First-principles data

compound	symmetry	case	method	ω_p,intra [eV]	observed
CdB₄N₄	P6̄m2	-	r2SCAN, from the optical spectrum	3.26	-
TaC (tantalum carbide)	P6₃/mmc	-	r2SCAN+rVV10, from the optical spectrum	3.98	TaC (Fm-3m): plasma energy = 7.9 eV (fit to optical phase data)
Sr2AlRhO6	Fm-3m	wavelength: 555, thickness: 200	PBEsol, from the optical spectrum	2.25	-
La₂Ca₂Li₁₂Te₃	R3̄m	-	r2SCAN, from the optical spectrum	2.43	-
Cd₂B₉N₉	P2/m	wavelength: 633, thickness: 10	r2SCAN, from the optical spectrum	4.22	-
cubic perovskite SrTaO3	Pm-3m	-	r2SCAN, from the optical spectrum	5.01	-
ZnSc8Hf6N15	R3m	-	r2SCAN, from the optical spectrum	4.39	-
TiZrLaBaN₄	P4mm	-	r2SCAN+rVV10, from the optical spectrum	3.05	-
Cu9Al3Ge	P-42m	-	r2SCAN, from the optical spectrum	3.27	-
Hf₂CaN₃	Pnma	-	r2SCAN, from the optical spectrum	4.66	-
Li2Ca3Sc4O8	P-3m1	-	r2SCAN, from the optical spectrum	2.61	-
Ca₂Te₂O₇	Fd3̄m	-	r2SCAN, from the optical spectrum	2.82	-
half-Heusler SnAuMg	-	wavelength: 633, thickness: 10	PBEsol, from the optical spectrum	6.63	-
AlZn₂CuPd₂	P4/mmm	-	r2SCAN, from the optical spectrum	7.71	-
W₂N₃ (ditungsten trinitride)	P6₃/mmc	-	r2SCAN, from the optical spectrum	3.79	-
TaTl₃S₂	R3m	-	r2SCAN+rVV10, from the optical spectrum	5.63	-